Within HSE06@PBE, AgBaF<sub>3</sub> [Pm-3m] is found to have a calculated minimum direct band gap of 3.891 eV. cubic Cs<sub>3</sub>AlF<sub>6</sub> (-1% uniaxial strain along [111]) was studied in PBEsol (remark: without LO-TO splitting), where its highest phonon wavenumber at q = 0 (without LO–TO splitting) equals 548 1/cm. Within PBE, CoCdO<sub>3</sub> [C2/c] is found to have an E<sub>f</sub> of -0.9 eV per atom. SrBi<sub>2</sub>O<sub>6</sub> [P-31m] (+3% uniaxial strain along [0001]) was studied in BLYP, where its atomic volume equals 18 Å3/atom. Experiment gives unstrained SrBi2O6 (P-31m) a volume of 15.77 Å³/atom (diffraction). Within LAK, Cd<sub>2</sub>SnS<sub>2</sub>Te [Imm2] is found to have a calculated bandgap of 0.0 eV. Cs<sub>2</sub>AgInBr<sub>6</sub> [P4/mmm] was studied in PET-OMat-S (machine-learned potential), where its E<sub>f</sub> equals -1.3 eV per atom. IrPt<sub>7</sub>Ge<sub>2</sub>Si<sub>6</sub> [Pm] was studied in PET-OMat-S (machine-learned potential), where its E<sub>f</sub> equals -0.6 eV per atom. Ta<sub>2</sub>NbN<sub>3</sub> [Cm] (-2% biaxial strain in the (001) plane) was studied in PBEsol, where its atomic volume equals 10 Å3/atom.